Simulation summary

formula & space group & functional & volume [Å³ per atom] & experiment \\
\hline
CoNi2Zn & I4/mmm, tetragonal & MACE-MPA-0 (machine-learned potential) & 11.6 & - \\
rock-salt caesium chloride & Fm-3m, cubic & SevenNet-l3i5+D3(BJ) (machine-learned potential) & 42.7 & volume 43.24 Å³/atom (diffraction) \\
BaSrSb2H2 & P1, triclinic & r²SCAN & 27.7 & - \\
CsCaHClF & Pmmm, orthorhombic & GGA-PBEsol & 23.4 & - \\